Calculated properties

Q: What does PBE give for tetragonal ZrSi5N8 (space group I-4) (keeping the GeSi5N8 lattice)?
A: The lowest zone-centre optic mode frequency (negative when imaginary) is -65.15 cm⁻¹ and the relative permittivity εr (electronic contribution, averaged over directions) is 5.351.

Q: What does PBEsol give for trigonal TiSiC2 (space group P3m1) (-1.5% isotropic strain within the (0001) plane)?
A: The length of lattice vector a is 3.131 angstrom, the c lattice constant is 10.67 angstrom, the volumetric mass density is 3.666 g/cm3, the mean nearest-neighbour (NN) spacing is 1.923 angstrom, the shortest C–neighbor distance in the first coordination shell is 1.888 angstrom and the largest C–ligand distance in the first coordination shell is 2.075 angstrom.

Task: estimate the PBE result for BaSrHfSnO6 (space group F-43m) (remark: doubtful).
Answer: reciprocal of the direction-averaged inverse hole effective mass 1.214 m_0

Q: What does MS2 give for trigonal Sn5SiGe6 (space group P3m1) (-3% isotropic strain within the (11-20) plane)?
A: The half-trace of the in-plane stress tensor (compression negative) is -3.900 GPa.

Task: estimate the MACE-MPA-0 (machine-learned potential) result for rhombohedral LiPO3 (space group R-3c).
Answer: volume 11.2 Å3/atom
As measured, LiPO3 (P21/c) has a volume of 11.91 Å³/atom (diffraction).

Task: estimate the LDA result for a free-standing 2D crystal of Sb8Se6Te5S.
Answer: length of lattice vector a 4.046 angstrom, unit-cell parameter b 11.29 angstrom, mean nearest-neighbour (NN) spacing 2.735 angstrom, thickness d from the bottommost to the topmost atom 11.33 angstrom, shortest Te–neighbor distance in the first coordination shell 2.830 angstrom and largest Te–ligand distance in the first coordination shell 3.277 angstrom

Task: estimate the PBE+U result for monoclinic RbAg7Co2O6 (space group C2/m).
Answer: largest single-site spin moment (m_max) 2.550 Bohr magnetons

Q: What does PBE give for rutile SnO2 (space group P42/mnm) (remark: doubtful)?
A: The relative permittivity εr (electronic contribution, averaged over directions) is 4.564 and the static refractive index n(0) averaged over directions is 2.136.
In experiments on it, the electronic permittivity is 4.1 (approximate value) and the refractive index is 2.029 (cassiterite, single crystal, at 589 nm, mean of the principal indices).

Task: estimate the r²SCAN result for cubic Na4Zn4AsP3 (space group P-43m).
Answer: calculated band gap 0.89 eV

Task: estimate the PBEsol result for tetragonal La3RuAl2O9 (space group P4/mmm).
Answer: volume 11.2 Å3/atom

Q: What does PBE give for trigonal SnSi5C6 (space group P3m1) (+2.4% [0001] uniaxial strain, lateral dimensions fixed)?
A: The reciprocal of the direction-averaged inverse hole effective mass is 0.596 m_0, the total energy per atom referenced to zero strain is 9.421 meV per atom and the σ (uniaxial, tension positive) is 10.86 GPa.

Q: What does PBE give for wurtzite InSb?
A: The length of lattice vector a is 4.680 angstrom, the c lattice constant is 7.700 angstrom, the volumetric mass density is 5.379 g/cm3 and the mean nearest-neighbour (NN) spacing is 2.871 angstrom.
Experiment gives InSb (P63mc) a = 4.571, c = 7.522 Å (nanostructure, X-ray diffraction). Experiment gives InSb (cubic, F-43m) a density of 5.78 g/cm³.